DFT results

Q: What does HSE06 give for the (100) facet of tetragonal LaRu2Ge2 (I4/mmm, No. 139) (film 6.4 angstroms in thickness) (remark: doubtful: it includes the strain energy of another functional's geometry)?
A: The surface energy σ is 2.00 J/m2.

Task: estimate the r²SCAN result for a V_Rh^0 center (site 1 of 2) in orthorhombic Ta2Rh3 (Fdd2, No. 43) (30-atom supercell).
Answer: density of electronic states g(E) within roughly 0.4 eV on either side of the Fermi level 0.640 states/eV per atom

Task: estimate the PBEsol result for a W_Ti center in cubic TiFe3C (Pm-3m, No. 221) (substituted fraction x = 1/8).
Answer: density of electronic states g(E) within roughly 0.4 eV on either side of the Fermi level 0.623 states/eV per atom

Task: estimate the PBEsol result for tetragonal ErCo2Si2 (I4/mmm, No. 139).
Answer: unit-cell parameter a 3.808 Å, unit-cell edge length c 9.717 Å, calculated density 8.044 g/cm3, mean nearest-neighbour (NN) spacing 2.386 Å and min. internuclear distance 2.241 Å
Measurements on ErCo2Si2 (I4/mmm) find a = 3.874, c = 9.704 Å (295 K, diffraction).

Task: estimate the HSE06 result for hexagonal Ti3Co2Al3 (P-62m, No. 189).
Answer: calculated band gap 0.00 eV

Task: estimate the r²SCAN result for monoclinic Pd5Au2Sb (C2/m, No. 12).
Answer: density of electronic states g(E) within roughly 0.4 eV on either side of the Fermi level 0.411 states/eV per atom

Q: What does PBEsol give for the (110) surface of IrRhZnAl (F-43m) (4.2 Å film)?
A: The calculated band gap is 0.00 eV.

Q: What does PET-OMat-S (machine-learned potential) give for a V_S^0 center (site 2 of 6) in trigonal Cd4HgZnS6 (P3m1, No. 156) (36-atom supercell, referenced to the pure elements)?
A: The defect formation enthalpy ΔHf is 2.75 eV.